Experimentally, unstrained SiC (3C, F-43m) has a band gap of 2.2 eV (298 K).
Q: What does GW (G0W0@PBE) give for 3C-silicon carbide (space group F-43m, cubic) (+2% isotropic strain within the (111) plane)?
A: The calculated band gap E_g is 2.00 eV.

When Si0.5Ge0.5 (alloy, amorphous) is measured, the optical gap is 1.43 eV (film, hydrogenated a-Si,Ge:H, about 50 at.% Ge, magnetron sputtered, Tauc plot).
Task: estimate the GW (G0W0@PBE) result for zinc-blende SiGe (space group F-43m) (-1% uniaxial strain along [111]).
Answer: calculated band gap E_g 0.94 eV

Q: What does DFT-PBE give for Fe3NiB4 (space group Pm) (+1.6% biaxial strain in the (010) plane)?
A: The calculated band gap E_g is 0.00 eV.

Task: estimate the GLLB-SC result for AlBN2 (space group P-6m2, hexagonal) (8 GPa).
Answer: calculated band gap E_g 4.33 eV

Q: What does HSEsol give for ordered In0.5Al0.25Ga0.25As0.25Sb0.75 (space group Amm2, orthorhombic) ([001], [010] shear strain component = +3.6%) (remark: doubtful: the step to a band edge, which was taken from another method's bands, may not hold here)?
A: The calculated band gap E_g is 0.00 eV.

In experiments on YScO3 (amorphous), the band gap is 6.0 eV (film).
Q: What does DFT (r2SCAN) give for yttrium scandate (space group Imma, orthorhombic)?
A: The calculated band gap E_g is 4.16 eV.

Task: estimate the LAK result for Hf2VN3 (space group P-3m1) (+1.2% biaxial strain in the (11-20) plane).
Answer: calculated band gap E_g 0.00 eV

Q: What does WC give for Pt2WGa (space group Fm-3m)?
A: The calculated band gap E_g is 0.00 eV.

Experiment gives unstrained AlAs (zincblende, F-43m) a band gap of 2.13 eV (300 K).
Q: What does GW (G0W0@PBEsol) give for cubic aluminum arsenide (+0.8% isotropic strain within the (110) plane)?
A: The calculated band gap E_g is 1.91 eV.

Q: What does WC give for Li2NbSe2 (space group P-4m2, tetragonal) (constrained to the Li2CrSe2 lattice)?
A: The calculated band gap E_g is 0.00 eV.

Experiment gives SbRb3 (Fm-3m) a band gap of 1.0 eV (β).
Q: What does HSE06@PBE give for cubic SbRb3?
A: The calculated band gap E_g is 1.08 eV.

Q: What does hybrid DFT (HSE06) give for ZrVS4 (space group P-3m1, trigonal) (+1% isotropic strain within the (0001) plane)?
A: The calculated band gap E_g is 0.00 eV.

In experiments on ReNb (phase not stated) at ambient pressure, the band gap is 0 eV (a metal, no gap).
Q: What does DFT-PBE give for ReNb (space group Pm-3m, cubic) (4 GPa)?
A: The calculated band gap E_g is 0.00 eV.

Measurements on CdS (P63mc) find a band gap of 2.4 eV (bulk).
Q: What does GLLB-SC give for greenockite (cadmium(II) sulfide)?
A: The calculated band gap E_g is 2.46 eV.

Task: estimate the HSEsol result for cubic rubidium cadmium trifluoride (space group Pm-3m, cubic).
Answer: calculated band gap E_g 5.05 eV

Q: What does GW (G0W0@PBE) give for InGa3Al2P6 (space group P3m1, trigonal)?
A: The calculated band gap E_g is 1.85 eV.

In experiments on unstrained NbS2Cl2 (C2/m), the band gap is 1.89 eV (single crystal, 298 K, indirect, optical absorption).
Task: estimate the GW (G0W0@PBEsol) result for NbS2Cl2 (space group C2/m, monoclinic) (-2.4% [001] uniaxial strain).
Answer: calculated band gap E_g 2.34 eV

Q: What does HSE06@PBE give for InAlO3 (space group R32) (+1% biaxial strain in the (10-10) plane)?
A: The calculated band gap E_g is 4.14 eV.

Q: What does GW (G0W0@LDA) give for ordered Sn0.5Si0.5O2 (space group Cmmm, orthorhombic)?
A: The calculated band gap E_g is 3.84 eV.

Q: What does optB86b-vdW give for IrAl (space group P3m1, trigonal)?
A: The calculated band gap E_g is 0.00 eV.

In experiments on InP (P63mc), the band gap is 1.42 eV (nanostructure, 300 K, photoluminescence).
Task: estimate the B3PW91 result for wurtzite indium(III) phosphide (space group P6_3mc, hexagonal) ([11-20], [1-100] shear strain component = +2.25%).
Answer: calculated band gap E_g 1.42 eV

Task: estimate the r²SCAN+rVV10 result for sinoite (disilicon dinitride oxide) (+2% axial strain along [100] at fixed cross-section).
Answer: calculated band gap E_g 5.29 eV

Task: estimate the DFT (r2SCAN) result for ordered Zr0.5Ti4.5Ge3 (space group Amm2, orthorhombic) (9 GPa).
Answer: calculated band gap E_g 0.00 eV

Experimentally, YTaO4 (phase not stated) has an optical gap of 5.0 eV (luminescence excitation spectrum).
Q: What does PBE0 give for yttrium tantalate (space group I-4m2, tetragonal)?
A: The calculated band gap E_g is 4.83 eV.

Q: What does vdW-DF-cx give for TaMo3As4 (space group Cmc2_1, orthorhombic) ([001], [010] shear strain component = +2.25%)?
A: The calculated band gap E_g is 0.00 eV.

Task: estimate the HSE06@PBE result for SeO2 (space group Pmc21) (-1% biaxial strain in the (001) plane).
Answer: calculated band gap E_g 5.09 eV

Task: estimate the hybrid DFT (HSE06) result for Ti3S2Se4 (space group P-3m1, trigonal).
Answer: calculated band gap E_g 0.00 eV

Task: estimate the DFT (LDA) result for ordered In0.5Ga0.5S0.5Se0.5 (space group R3m, rhombohedral) (+3% [11-20] uniaxial strain).
Answer: calculated band gap E_g 0.42 eV

As measured, unstrained In2S3 (β, I41/amd) has a band gap of 2.1 eV (indirect).
Task: estimate the GLLB-SC result for corundum-type indium sulphide ((11-20) biaxial strain, ε_∥ = +3%, ε_⊥ = 0).
Answer: calculated band gap E_g 1.13 eV

Q: What does rev-vdW-DF2 give for hydrogen iodide (space group Cmc2_1, orthorhombic)?
A: The calculated band gap E_g is 3.08 eV.

Task: estimate the hybrid DFT (HSE06) result for HfZrCrN3 (space group P3m1, trigonal) (-0.75% [1-100] uniaxial strain).
Answer: calculated band gap E_g 0.00 eV

Task: estimate the r²SCAN+D3(BJ) result for Hf2P3I3 (space group Pm, monoclinic).
Answer: calculated band gap E_g 0.00 eV